First-principles data

formula, space group, system, measured, functional, remark, result
trigonal Cd₃SSeTe, #156, +1.5% biaxial strain in the (0001) plane, -, r2SCAN meta-GGA, -, lowest q = 0 optical phonon frequency ν_opt (minus sign if imaginary) 28.27 cm-1
CSiO4, I41md, -2.4% uniaxial strain along [110], -, PET-OMat-S (machine-learned potential), -, mean atomic volume 9.7 Å³/atom
TaNbP2, Pc, "+2% biaxial strain in the (001) plane, other dimensions held", -, DFT (PBEsol), -, "E_strain 19.54 meV per atom; average in-plane normal stress (+ tensile, − compressive) 9.659 GPa"
hexagonal LaCu₂, #191, at 1.5 GPa, "LaCu2 (P6/mmm) at ambient pressure: a = 4.346, c = 3.82 Å (300 K, powder X-ray diffraction)", DFT (PBEsol), -, cell length a 4.256 Å; unit cell dimension c 3.694 Å; density ρ 7.624 g cm⁻³; average nearest-neighbor distance ⟨dNN⟩ 2.663 Å; shortest center-to-vertex distance in the Cu coordination polyhedron 2.457 Å; maximum first-shell Cu–neighbour separation r_max 2.457 Å
cubic MgCr₃Ni₄O₁₂, #204, -, -, PBE+U, -, formation energy -1.43 eV atom⁻¹
trigonal Y₂PTe₂Se, #164, -, -, DFT (PBE), -, formation energy -0.75 eV atom⁻¹
monoclinic HfTiV₂Si₄, #6, -, -, DFT (PBE), -, mean atomic volume 14.7 Å³/atom
tetragonal CrMoO₆, #127, -, -, r2SCAN meta-GGA, -, mean atomic volume 12.2 Å³/atom
tetragonal HfVO₄, #123, at 9 GPa, -, DFT (PBEsol), -, mean atomic volume 9.3 Å³/atom
willemite-II Si3N4, I-43d, "+2.4% uniaxial strain along [001], other dimensions held", -, GFN1-xTB (tight binding), -, "E_strain 5.758 meV per atom; σ (uniaxial, tension positive) 7.316 GPa"
SnBi2Te4, -, sheet, -, MACE-MPA-0 (machine-learned potential), without LO-TO splitting, maximum zone-center phonon frequency (no LO-TO splitting) 159 cm-1
3R-TaS₂, -, -, -, PBE+rVV10L, -, DOS within ~0.2 eV of EF 0.741 states/eV per atom; average electron speed at the Fermi level 2.704 10⁵ m/s
monoclinic AlB₅N₃P₃, #5, -, -, GFN1-xTB (tight binding), -, mean atomic volume 14.8 Å³/atom
Cu, Fm-3m, at 9 GPa, Cu (Fm-3m) at ambient pressure: volume = 11.81 Å³/atom (diffraction), DFT (PBEsol), -, mean atomic volume 10.8 Å³/atom
rutile TiO2, P42/mnm, -, "band gap = 3.1 eV (rutile, nominal reported gap)", PW91, -, calculated electronic band gap 1.79 eV
cubic Sr₃AsSb, #221, -, -, DFT (PBEsol), -, formation energy -0.86 eV atom⁻¹
hexagonal WVS₄, #187, +1% uniaxial strain along [1-100], -, PBE+D3(BJ), -, magnetic moment per atom 0.13 μB/atom
orthorhombic ordered Hf₀.₂₅Ti₀.₇₅O₂, #21, "+2.25% uniaxial strain along [100], other dimensions held", -, HSE06 hybrid DFT, -, calculated Eg^dir 3.683 eV
rock-salt YAs, -, at 1.5 GPa, -, DFT (PBE), without LO-TO splitting, maximum zone-center phonon frequency (no LO-TO splitting) 185 cm-1
monoclinic ordered GaP₀.₂₅As₀.₇₅, #8, -, -, DFT (PBE), -, harmonic average of the effective mass of holes over crystal directions 0.077 m_e
monoclinic SnGeSi₂O₈, #10, -, -, PBE0@PBE, -, calculated electronic band gap 4.63 eV
YBa2Cu3O7, Pmmm, "+2% uniaxial strain along [100], other dimensions held", -, DFT (PBEsol), doubtful, DOS within ~0.4 eV of EF 0.347 states/eV per atom
rhombohedral ordered In₀.₆Al₀.₄Sb, #160, at 1.5 GPa, -, DFT (PBE), -, cell length a 4.523 Å; unit cell dimension c 55.44 Å; density ρ 5.109 g cm⁻³; average nearest-neighbor distance ⟨dNN⟩ 2.734 Å; mean distance d_avg of the 4 nearest atoms from the In site 2.810 Å
Co2PtNi, P4/mmm, -, -, SevenNet-l3i5 (machine-learned potential), -, K0 226 GPa